First-principles data

MS2 gives a two-dimensional crystal of PtSSe (+0.8% biaxial strain in its plane) an energy relative to the unstrained cell of 1.430 meV/atom and a mean in-plane stress, positive in tension of 0.838 N/m.
Experimentally, TiO (C2/m) has a = 5.862, b = 4.143, c = 9.342 Å (monoclinic vacancy-ordered Ti5O5, A12/m1 setting, X-ray powder diffraction, on the paper's own axes) and a density of 4.93 g/cm³ (α, monoclinic, theoretical density). DFT (PBE) gives monoclinic TiO [C2/m, monoclinic] a lattice constant a of 9.333 Å, a lattice constant b of 4.168 Å, a lattice constant c of 5.847 Å, a density of 4.885 g/cm³, a mean distance to the nearest neighbour of 2.046 Å and a β of the conventional cell of 107.4 °.
PET-MAD-S 1.6 (machine-learned potential) gives Cd3ZnS4 [Pm, monoclinic] (+1% biaxial strain in the (001) plane) a volume of 24.1 Å³ per atom.
DFT (PBE) gives CaIn2Si2 [P4mm, tetragonal] (+3% biaxial strain in the (001) plane, other dimensions held) (remark: doubtful) a density of states within about 0.2 eV of the Fermi level of 0.202 states/eV per atom.
DFT (PBE) gives a two-dimensional crystal of NbWVS6 a density of states within about 0.2 eV of the Fermi level of 0.421 states/eV per atom.
PBE+D3(BJ) gives KLiHI [P4mm, tetragonal] (-1.5% biaxial strain in the (100) plane) (remark: doubtful) a mean electron mass of 0.56 electron masses.
DFT (PBEsol) gives zinc-blende SnC [F-43m] (remark: without LO-TO splitting) a top optical phonon of 556 cm⁻¹.
DFT (PBEsol) gives hcp Ir [P63/mmc] a density of states within about 0.2 eV of the Fermi level of 1.113 states/eV per atom and a mean Fermi velocity of 5.826 10⁵ m/s.
HSE06@PBE gives Pb2ZrSnO6 [Pmm2] a calculated smallest direct gap of 3.426 eV.
PBE+U gives Gd2MoC2 [Pnma, orthorhombic] a calculated gap between filled and empty bands at the mesh's k-points, which can be wider than the band gap (0 if under 0.1 eV) of 0.00 eV.
PBE+D3(BJ) predicts that 2H-WSe2 has a lowest optical phonon at the zone centre (negative if imaginary) of 26.39 cm⁻¹.
PET-OMat-S (machine-learned potential) gives HfNbTi2O8 [Cmm2] (at 10 GPa) a volume of 11.1 Å³ per atom.